DFT results

crystal & space group & case & functional & lattice parameter a [Å] & cell length b [Å] & c-axis length [Å] & ρ [g/cc] & mean nearest-neighbour distance [Å] & d_min(H–first shell) [Å] & lab value \\
\hline
monoclinic LiH4PCO3 & P21/c & -1.2% [010] uniaxial strain & r2SCAN+D3(BJ) & 9.205 & 4.507 & 9.314 & 1.766 & 1.280 & 1.001 & LiH4PCO3 (P21/c): a = 9.267, b = 4.604, c = 9.384 Å (single crystal, 85 K, single-crystal X-ray diffraction, on the paper's own axes) \\